Cu2Ga4AsPSe4 in C222 (on the lattice of Cu2Al4AsPSe4) was studied in DFT (r2SCAN), where its average nearest-neighbor distance ⟨dNN⟩ equals 2.384 Å and its mean distance d_avg of the 4 nearest atoms from the Ga site equals 2.422 Å.

Within DFT-PBEsol, YCr₂AlO₆ in R3 (R3 ordering, 12% unlike pairs) (remark: not the ground state) is found to have a largest local spin magnetic moment μ_spin of 2.545 Bohr magnetons and a total energy minus that of the R3 configuration in which 100% of pairs are unlike of -0.070 meV/atom.

Within DFT (r2SCAN), PbHgS2 in C2/m is found to have a mean distance d_avg of the 6 nearest atoms from the S site of 2.880 Å.

Within Stillinger-Weber (force field), Zn3Hg2S4Te in Imm2 is found to have a min. optical phonon freq. at Γ (imag. as negative) of 38.31 1/cm.

Within HSEsol, C4H10Br2CuN10 in P-1 (at 2 GPa) (remark: doubtful) is found to have an electron band mass of 5.86 mₑ.

Within DFT (r2SCAN), RuIrNi₃Al₅ in P1̄ (P1̄ ordering, 33% unlike pairs) is found to have an atomic volume of 13.5 Å³ per atom.

Within HSE06+D3(BJ), C₁₀H₆Cl₂N₂O₄ in P1̄ ((001)-plane biaxial strain: +1%) (remark: doubtful: the cell isn't fully relaxed) is found to have an atomic volume of 12.0 Å³ per atom. In the lab, unstrained C10H6Cl2N2O4 (P-1) shows a volume of 12.24 Å³/atom (250 K, diffraction).

PbIr₂S₆ in P3̄1m was studied in DFT (r2SCAN), where its atomic volume equals 20.7 Å³ per atom.

Within hybrid DFT (HSE06), KZnCdBO3Cl2 in R3 (at 0.5 GPa) is found to have an atomic volume of 22.5 Å³ per atom.

BeZnSeTe in Ima2 was studied in DFT (r2SCAN), where its enthalpy of formation equals -0.65 eV/atom.

Within DFT (r2SCAN), CdHgZn₃Se₅ in R3m is found to have an atomic volume of 25.3 Å³ per atom.

Within DFT (r2SCAN), NaBaLaBr6 in P3 (-1% biaxial strain in the (0001) plane) is found to have an atomic volume of 30.5 Å³ per atom.